* monoclinic GeO₂ [C2/m, no. 12]: PET-MAD-S 1.6 (machine-learned potential) atomic volume 10.8 Å3/atom [measured: GeO2 (P42/mnm): volume 9.26 Å³/atom (diffraction)]
* α-AgF₂ [Pbca, no. 61]: r²SCAN+D3(BJ) atomic volume 13.6 Å3/atom [measured: volume 13.80 Å³/atom (diffraction)]
* trigonal ordered In₀.₇₅Al₀.₂₅N [P3m1, no. 156]: PET-MAD-S 1.6 (machine-learned potential) atomic volume 14.2 Å3/atom
* monoclinic ordered W₀.₅Mo₀.₅Se₂ [Cm, no. 8]: PET-OMat-S+D3(BJ) (machine-learned potential) atomic volume 19.8 Å3/atom
* zinc-blende SiGe [F-43m]: GFN1-xTB (tight binding) atomic volume 23.1 Å3/atom
* monoclinic Cd₃AlGaSnO₈ [Cm, no. 8]: DFT-PBE atomic volume 13.1 Å3/atom
* tetragonal Sr₂TiNbO₆ [P4/mmm, no. 123]: MACE-MPA-0 (machine-learned potential) atomic volume 13.0 Å3/atom
* monoclinic Ir₄Pt₂NiPdSi₈ [Cm, no. 8]: PET-OMat-S (machine-learned potential) atomic volume 14.5 Å3/atom
* 1T-SnSe₂ [P3̄m1, no. 164]: PBE+D3(BJ) atomic volume 25.5 Å3/atom [measured: volume 25.64 Å³/atom (diffraction)]
* rhombohedral InGaO₃ [R3c, no. 161]: SevenNet-0 (machine-learned potential) atomic volume 11.5 Å3/atom [measured: InGaO3 (P63/mmc): volume 11.42 Å³/atom (diffraction)]
* LaSi2TaO8 [I-4m2]: DFT-PBE atomic volume 12.1 Å3/atom
* orthorhombic Ru₂IrAg [Pmmm, no. 47]: DFT-PBE atomic volume 14.9 Å3/atom
* rhombohedral ordered Si₀.₁₂₅Ge₀.₈₇₅ [R3, no. 146]: Tersoff (force field) atomic volume 20.6 Å3/atom
* orthorhombic Sn₂Ge₂HfSi₃O₁₆ [Pmm2, no. 25]: DFT-PBEsol atomic volume 9.9 Å3/atom
* monoclinic ordered MoTe₀.₅S₁.₅ [Cm, no. 8]: PET-OMAD-S+D3(BJ) (machine-learned potential) atomic volume 18.0 Å3/atom
* tetragonal CaH₂GeO₄ [I4̄2d, no. 122]: DFT-r2SCAN atomic volume 10.2 Å3/atom